Simulation summary

## Hf3ZrN2 [Pm]
DFT (r2SCAN) results
volume: 15.5 Å³/atom

## BiGa2S4 [P4/nnc]
DFT (r2SCAN) results
volume: 24.9 Å³/atom

## NaAuP [Cmce]
r2SCAN+rVV10 results
volume: 21.3 Å³/atom

## Ti3AlO [Cmcm]
DFT (r2SCAN) results
volume: 13.8 Å³/atom

## Fe4MnTi [P3m1, No. 156]
DFT (r2SCAN) results
volume: 12.7 Å³/atom

## Ba3InO [Imma, No. 74]
DFT (r2SCAN) results
volume: 33.4 Å³/atom

## Ca2O8Ti3 [C2/m, No. 12]
DFT (r2SCAN) results
volume: 12.3 Å³/atom

## Ca2La2O5 [Cmce, No. 64]
hybrid DFT (HSE06) results
volume: 14.7 Å³/atom

## Hf2NZr [P63/mmc, No. 194]
DFT (r2SCAN) results
volume: 17.5 Å³/atom

## LaO7RbTa2 [P4/mmm, No. 123]
DFT (r2SCAN) results
volume: 15.3 Å³/atom

## InAsTe3 [P21/m]
r2SCAN+rVV10 results
volume: 30.2 Å³/atom

## GaAl3As4 [P-43m]
r2SCAN+rVV10 results
volume: 22.6 Å³/atom

## Ag3PS4 [Pmn21, No. 31]
DFT (r2SCAN) results
volume: 21.5 Å³/atom
measured: volume = 21.32 Å³/atom (diffraction)

## La4MgMo2O12 [C2/m, No. 12]
DFT (r2SCAN) results
volume: 14.6 Å³/atom

## arsenopyrite-type IrN2
DFT (r2SCAN) results
volume: 9.2 Å³/atom

## CoPd3Sc4 [P4/mmm, No. 123]
DFT (r2SCAN) results
volume: 17.3 Å³/atom

## As3Sb2Se9 [P21/c, No. 14]
r2SCAN+rVV10 results
volume: 28.2 Å³/atom

## LaN3Tc [C2/c, No. 15]
DFT (r2SCAN) results
volume: 16.1 Å³/atom

## Al2S5SeZn3 [R3, No. 146]
hybrid DFT (HSE06) results
volume: 21.6 Å³/atom

## GeS2 [Ibam, No. 72]
r2SCAN+rVV10 results
volume: 25.7 Å³/atom
measured: GeS2 (I-42d): volume = 22.88 Å³/atom (diffraction)

## Cu4HfTe4 [I-42m, No. 121]
r2SCAN+rVV10 results
volume: 24.2 Å³/atom

## Cd2SeTe [R3m, No. 160]
HSE06+D3 results
volume: 30.5 Å³/atom

## Sc5Se4 [I4/m, No. 87]
DFT (r2SCAN) results
volume: 23.2 Å³/atom

## Zr2TaC3 [C2/m]
DFT (r2SCAN) results
volume: 12.3 Å³/atom